MS1 gives LaPtGe in P63/mmc a density of states within about 0.2 eV of the Fermi energy of 0.924 states/eV per atom. PBEsol gives RuIr7 in Fm-3m a density of states within about 0.2 eV of the Fermi energy of 0.849 states/eV per atom, a Voigt–Reuss–Hill shear modulus of 248.3 GPa, an E_Hill of 613.0 GPa, an elastic stiffness constant C11 of 649.6 GPa, an elastic stiffness constant C12 of 251.8 GPa and an elastic stiffness constant C44 of 288.1 GPa. PBEsol gives hexagonal TiPdGe (titanium palladium germanide) in P-62m a density of states within about 0.2 eV of the Fermi energy of 0.540 states/eV per atom. mBEEF predicts that orthorhombic intermetallic TiNb2Mo3 in Cmmm has a density of states within about 0.2 eV of the Fermi energy of 0.996 states/eV per atom. SOGGA predicts that tetragonal intermetallic Ta2Al in I4/mmm has a density of states within about 0.2 eV of the Fermi energy of 0.945 states/eV per atom and an average Fermi velocity of 3.130 10⁵ m/s. LDA predicts that tetragonal Zr4GaSi (zirconium gallium silicide) in I422 has a density of states within about 0.2 eV of the Fermi energy of 0.784 states/eV per atom. r2SCAN+D3(BJ)+SOC gives famatinite (Cu3SbS4) a density of states within about 0.2 eV of the Fermi energy of 0.131 states/eV per atom. r2SCAN gives hexagonal intermetallic Ti3RhAl3Sn2 in P-62m a density of states within about 0.2 eV of the Fermi energy of 1.003 states/eV per atom. PBEsol gives tetragonal Zn2PS4 in I-42m (using the Cu2PS4 cell parameters) a density of states within about 0.2 eV of the Fermi energy of 0.399 states/eV per atom. PBEsol gives tetragonal intermetallic IrAgCu2 in P4/mmm (under 10 GPa) a density of states within about 0.2 eV of the Fermi energy of 0.872 states/eV per atom and an average Fermi velocity of 3.585 10⁵ m/s. PBEsol predicts that hcp Lu (under biaxial strain of +3% in the (11-20) plane, other dimensions fixed) has a density of states within about 0.2 eV of the Fermi energy of 1.772 states/eV per atom, an average Fermi velocity of 2.818 10⁵ m/s, a direction-averaged ωp of 4.071 eV, a directionally averaged resistivity–mean free path product of 9.912 10⁻¹⁶ Ω m², an energy difference ΔE with respect to the unstrained lattice of 18.36 meV per atom and an average of the two in-plane principal stresses (tension taken as positive) of 3.322 GPa. revTPSS gives tetragonal intermetallic Sr2CaLaIr in P4/mmm a density of states within about 0.2 eV of the Fermi energy of 0.726 states/eV per atom. LDA gives tetragonal SrSnP (strontium tin phosphide) in P4/nmm a density of states within about 0.2 eV of the Fermi energy of 0.266 states/eV per atom. HSE12s gives RuAl7 in Pmmm a density of states within about 0.2 eV of the Fermi energy of 0.344 states/eV per atom. revTPSS predicts that trigonal Co2Si3 (cobalt silicide) in P-3m1 has a density of states within about 0.2 eV of the Fermi energy of 0.307 states/eV per atom. LDA predicts that tetragonal BaMnGe (barium manganese germanide) in P4/nmm has a density of states within about 0.2 eV of the Fermi energy of 1.131 states/eV per atom, a spin polarization P close to the Fermi level of -39.97 % and a maximum atom-resolved spin moment of 3.181 μ_B. In the lab, it shows an ordered moment of 3.7 μB (for Mn, by neutron diffraction).